Calculated properties

Task: estimate the r2SCAN+D3(BJ) result for Cu2BaO4 (I41/a, No. 88).
Answer: volume 13.1 Å³/atom

Q: What does PET-MAD-S 1.6 (machine-learned potential) give for BiPbCsBr6 (P312, No. 149)?
A: The volume is 45.0 Å³/atom.

Task: estimate the DFT-LDA result for PbSi3C3Sn (Pm) (+1% biaxial strain in the (001) plane).
Answer: volume 15.1 Å³/atom

Q: What does DFT (r2SCAN) give for ordered AlP0.5Sb0.5 (Pmc21, No. 26) (at 2 GPa)?
A: The volume is 24.0 Å³/atom.

Measurements on Lu2O3 (I213) find a volume of 14.02 Å³/atom (diffraction).
Task: estimate the DFT (r2SCAN) result for Lu2O3 (R-3, No. 148).
Answer: volume 14.4 Å³/atom

Task: estimate the r2SCAN+D3(BJ) result for HgCd2S2Te (P3m1, No. 156).
Answer: volume 28.1 Å³/atom

Task: estimate the DFT (PBEsol) result for ordered Sn0.125Si0.875 (Pmm2, No. 25).
Answer: volume 21.5 Å³/atom

Task: estimate the DFT (r2SCAN) result for YTiNb2Ge2 (P4mm).
Answer: volume 19.2 Å³/atom